DFT results

Formula  Symmetry  Case  Theory  Remark  Calculated energy band gap [eV]  experiment
Ga6In6P9Sb2As  Pm  -  HSEsol  -  0.8  -
tetragonal ZrO2(101)  -  film thickness 8.8 Å  GGA-PBE  -  3.7  bulk ZrO2 (tetragonal, P42/nmc): band gap 5.8 eV
Ga3N2As  I-4m2  -  GGA-PBE  -  0.0  -
Pb3MgI8  P2/m  freestanding sheet, N = 2 layers  PBEsol+D3  -  2.6  -
Ga7AlSb2PAs5  Pm  -  HSE06@PBE  -  0.8  -
ordered Al0.5Ga1.5O3  Cm  -  GGA-PBE  -  2.7  Al0.5Ga1.5O3 (alloy, monoclinic beta, C2/m): band gap 5.15 eV (film, XPS energy loss onset)
CdS  P63mc  (10-10) surface, 10.9 Å film  HSE  -  2.1  bulk CdS (sphalerite, F-43m): band gap 2.42 eV (298 K)
TiHf2GeO8  P1  -  HSEsol  -  4.7  -
TaAl12  Im-3  (001) surface, 7.7 Å film  r²SCAN  -  0.0  -
CdHgZn2Se3S  Pm  -  GGA-PBEsol  doubtful: the gap is so narrow that the bands may be crossed or inverted  0.1  -
MoHfN2  Pnnm  -  GGA-PBEsol  -  0.0  -
ScInN2  Cm  -  GGA-PBE  -  0.9  -